{"formula": "cubic BiAgSrBa", "sg": "F-43m", "xc": "HLE17", "50th-percentile optical transition energy [eV]": 1.091}
{"formula": "tetragonal MgPb4Se2Te3", "sg": "I4mm", "xc": "GFN1-xTB (tight binding)", "remark": "without LO-TO splitting", "highest Γ-point phonon frequency [1/cm]": 229}
{"formula": "monoclinic Ga3In2P5", "sg": "Cm", "xc": "GFN1-xTB (tight binding)", "Debye temperature derived from elastic moduli [K]": 335.4}
{"formula": "tetragonal Al2Co2PtFeTi2", "sg": "P-4m2", "xc": "DFT-PBEsol", "remark": "without LO-TO splitting", "highest Γ-point phonon frequency [1/cm]": 368}
{"formula": "trigonal Cr2AsTe6", "sg": "P-31m", "xc": "DFT (LDA)", "DOS near E_F (about ±0.2 eV) [states/eV per atom]": 0.516, "spin polarisation near the Fermi level [%]": -0.95, "maximum atom-resolved spin moment [μ_B]": 2.228}
{"formula": "monoclinic SnGe", "sg": "C2/m", "case": "under biaxial strain of +0.8% in the (001) plane", "xc": "GFN1-xTB (tight binding)", "volume [Å³/atom]": 28}
{"formula": "orthorhombic strontium pyroborate (Sr2B2O5)", "sg": "Immm", "xc": "DFT-PBEsol", "volume [Å³/atom]": 16, "measured": "Sr2B2O5 (P21/c): volume 13.56 Å³/atom (diffraction)"}
{"formula": "orthorhombic Ag2U", "sg": "Cmcm", "xc": "DFT-PBEsol", "ΔH_f [eV/atom]": 0.6}
{"formula": "rhombohedral BiCsSSe", "sg": "R3m", "case": "under biaxial strain of -0.8% in the (0001) plane", "xc": "DFT-PBEsol", "computed direct gap E_g,dir [eV]": 1.532}
{"formula": "trigonal W3TaS7Te", "sg": "P3m1", "case": "uniaxially strained by +3% along [11-20]", "xc": "rev-vdW-DF2", "DOS near E_F (about ±0.4 eV) [states/eV per atom]": 0.213, "strain-induced change in total energy [meV/atom]": 9.763, "longitudinal stress in uniaxial tension (+) or compression (−) [GPa]": 5.332}
{"formula": "tetragonal BaSb4O6", "sg": "P4/mmm", "xc": "SCAN+rVV10", "computed E_gap [eV]": 0.0}
{"formula": "tetragonal SnAu2Sb", "sg": "P4/mmm", "case": "uniaxially strained by -0.8% along [110]", "xc": "DFT-r2SCAN", "DOS near E_F (about ±0.2 eV) [states/eV per atom]": 0.422, "avg. Fermi velocity v_F [10⁵ m/s]": 12.00, "strain-induced change in total energy [meV/atom]": 0.759, "longitudinal stress in uniaxial tension (+) or compression (−) [GPa]": -1.416}